First-principles data

BaCrSb2 [I4/mmm], +0.8% uniaxial deformation along [001] by GGA-PBEsol => lattice constant a 4.310 Å, lattice constant c 24.83 Å, density 6.231 g/cm³, mean distance to the nearest neighbour 2.986 Å, shortest distance from Sb to its first shell of neighbours 2.701 Å, longest distance from Sb to its first shell of neighbours 3.048 Å
ordered YSc0.5In0.5N2 [R3m], [1-100], [0001] shear strain component = +2.25% by SevenNet-0+D3(BJ) (machine-learned potential) => energy relative to the unstrained cell 1.608 meV/atom, shear stress 1.738 GPa
wurtzite ZnSe [P63mc], +1% isotropic strain within the (0001) plane by PET-MAD-S 1.6 (machine-learned potential) (remark: without LO-TO splitting) => highest zone-center phonon 207 cm-1 [experiment: unstrained ZnSe (zinc blende, F-43m): highest zone-centre phonon = 205 cm⁻¹ (powder, 300 K, Raman scattering)]
HgSO4 [F-43m], P = 6 GPa by PBE+SOC => hole mass (harmonic mean over directions) 5.601 m_e
Si2GeO6 [C2], +0.8% biaxial strain in the (010) plane by GGA-PBE => computed smallest direct gap 4.695 eV
ordered CaHf0.5Zr0.5O3 [P4/mmm] by SevenNet-l3i5+D3(BJ) (machine-learned potential) => volume 14 Å³/atom
MoGeSi [P4/mmm], +0.75% isotropic strain within the (001) plane by GGA-PBE => volume 15 Å³/atom
TiNb2TaC4 [P2/m] by GGA-PBE => density of states within about 0.2 eV of the Fermi level 0.350 states/eV per atom
Sn2CGe [P-4m2] by PET-OMAD-S (machine-learned potential) => volume 22 Å³/atom
theta-CuGa2, -1.5% isotropic strain within the (001) plane by r²SCAN (remark: without LO-TO splitting) => highest zone-center phonon 249 cm-1
DyNi2Si2 [I4/mmm] by GGA-PBEsol => magnetic moment 1.0 μB/atom
La3Sn [Pm-3m] by GGA-PBEsol => elastic constant C44 34.50 GPa, Poisson's ratio (Hill average) 0.268, longitudinal speed of sound in a polycrystal 3.394 km/s, transverse speed of sound in a polycrystal 1.911 km/s, elastic Debye temperature 203.2 K